PdAl$_2$F$_5$ (#123) by r2SCAN → V/N 17.6 Å3/atom
La$_2$MoWN$_6$ (#146) by PBEsol → harmonic mean of the directional hole effective masses 1.502 m_e, median photon energy of the optical transitions 3.235 eV
monoclinic KO$_3$Cl by PBEsol → unit-cell parameter a 4.625 angstrom, b lattice parameter 5.598 angstrom, length of lattice vector c 7.047 angstrom, mass density 2.359 g/cm^3, average nearest-neighbor distance 1.757 angstrom, conventional unit cell angle β 109.0 °; vs experiment: a = 4.657, b = 5.591, c = 7.099 Å (single crystal, single-crystal X-ray diffraction, on the paper's own axes), density = 2.3 g/cm³ (293 K, from specific gravity)
SrCaSnPbTe$_4$ (#10), +1% uniaxial strain along [010] by MVS → harmonic mean of the directional hole effective masses 0.333 m_e
CB4Cl6O (R3m), at 0.5 GPa by optB88-vdW → calculated bandgap energy 4.06 eV
Al (aluminum) (#229), at 2.5 GPa by AM05 → electronic DOS in a window of about ±0.2 eV centered on the Fermi energy 0.404 states/eV per atom, ⟨v$_F$⟩ 15.96 10⁵ m/s
YScTe (#129) by SG4 → enthalpy of formation -0.98 eV per atom
Mg$_3$NbIr$_4$ (#139) by PET-OMat-S (machine-learned potential) → enthalpy of formation -0.46 eV per atom
Zr$_2$MnIr$_2$CuAl$_2$ (#42), +1.5% biaxial strain in the (100) plane by PBEsol → electronic DOS in a window of about ±0.4 eV centered on the Fermi energy 0.535 states/eV per atom, elastic strain energy 6.164 meV per atom, avg. in-plane stress (+ = tension) 4.422 GPa
CsNaZnS$_2$ (#15) by PBEsol → electron effective mass m* 0.25 m_e
Zr4Ni (I4/mmm) by SOGGA → electronic DOS in a window of about ±0.2 eV centered on the Fermi energy 1.026 states/eV per atom
Li2MgTiS4 (I-4) by HSE06 → mass density 2.079 g/cm^3, average nearest-neighbor distance 2.334 angstrom, unit-cell parameter a 5.634 angstrom, length of lattice vector c 10.79 angstrom, Ti-site bond length averaged over the 4 nearest neighbours 2.260 angstrom
Zr$_4$AuCu (#97) by EAM (force field) → second-order elastic constant C$_{11}$ 112.9 GPa, second-order elastic constant C$_{12}$ 117.6 GPa, second-order elastic constant C$_{13}$ 94.00 GPa, second-order elastic constant C$_{33}$ 150.0 GPa, second-order elastic constant C$_{44}$ 30.59 GPa
SnAs$_4$Se$_7$ (#164) by rev-vdW-DF2 → V/N 23.6 Å3/atom
FeBi2F8 (C2/m) by PET-OMat-S (machine-learned potential) → softest optical mode frequency at q = 0 (negative if unstable) 74.16 cm^-1
Ti$_2$Mg$_5$ (#166), on the lattice of Ti2Al5 by r2SCAN → calculated bandgap energy 0.00 eV
NaRuFeP2 (I-4m2) by SCAN → electronic DOS in a window of about ±0.2 eV centered on the Fermi energy 0.587 states/eV per atom
CO2 (Pbcn), at 1.5 GPa by rVV10 → V/N 12.7 Å3/atom; vs experiment: CO2 (Pa-3) at ambient pressure: volume = 14.82 Å³/atom (150 K, diffraction)
Ti$_5$Pt (#12) by PET-OMat-S (machine-learned potential) (remark: without LO-TO splitting) → maximum zone-center phonon frequency (no LO-TO splitting) 272 cm^-1
IrPtRh$_4$Ni$_2$Al$_8$ (#44), -3% uniaxial strain along [001] by r2SCAN → unit-cell parameter a 6.183 angstrom, b lattice parameter 8.231 angstrom, length of lattice vector c 8.247 angstrom, mass density 8.959 g/cm^3, average nearest-neighbor distance 2.548 angstrom, shortest Ir–neighbor distance in the first coordination shell 2.530 angstrom
Co3B (I-42m) by HSE06 → electronic DOS in a window of about ±0.4 eV centered on the Fermi energy 0.167 states/eV per atom, spin polarisation near the Fermi level 11.10 %, maximum local spin moment 1.919 μ_B; vs experiment: Co3B (Pnma): ordered moment = 1.116 μB (for Co, saturation magnetization)
CaMnPH (#186), on the lattice of CaZnPH by PBEsol → electronic DOS in a window of about ±0.2 eV centered on the Fermi energy 0.566 states/eV per atom, spin polarisation near the Fermi level -12.02 %, maximum local spin moment 3.426 μ_B
Y$_3$ScGeBiS$_2$ (#6) by r2SCAN+SOC → electronic DOS in a window of about ±0.2 eV centered on the Fermi energy 0.282 states/eV per atom
La$_2$Ni$_4$GaSi$_3$ (#115) by MACE-MPA-0 (machine-learned potential) (remark: without LO-TO splitting) → maximum zone-center phonon frequency (no LO-TO splitting) 285 cm^-1
VMo$_2$TaSe$_8$ (#156), on the lattice of VMo2TaS8 by rev-vdW-DF2 → calculated bandgap energy 0.00 eV
alpha-oxygen (O) by r2SCAN0 → maximum local spin moment 0.851 μ_B
InAlSe$_2$ (#122), at 2 GPa by GLLB-SC → harmonic mean of the directional hole effective masses 0.447 m_e
TaAlGe (#107) by PBEsol+SOC → enthalpy of formation -0.15 eV per atom
Cd$_2$Pb$_3$Sn$_3$S$_8$ (#25) by r2SCAN0 → calculated direct band gap 0.857 eV
Gd$_2$Ag$_2$In (#127) by HSE06 → electronic DOS in a window of about ±0.2 eV centered on the Fermi energy 0.414 states/eV per atom, spin polarisation near the Fermi level 1.29 %, shear modulus (VRH average) 28.96 GPa, VRH Young's modulus 75.72 GPa, second-order elastic constant C$_{11}$ 100.5 GPa, second-order elastic constant C$_{12}$ 43.28 GPa
MgCd4Te5 (R3m) by vdW-DF-C09 → electron effective mass m* 0.07 m_e
Mn$_5$Ni (#38), +3% uniaxial strain along [010] by BEEF-vdW → calculated bandgap energy 0.00 eV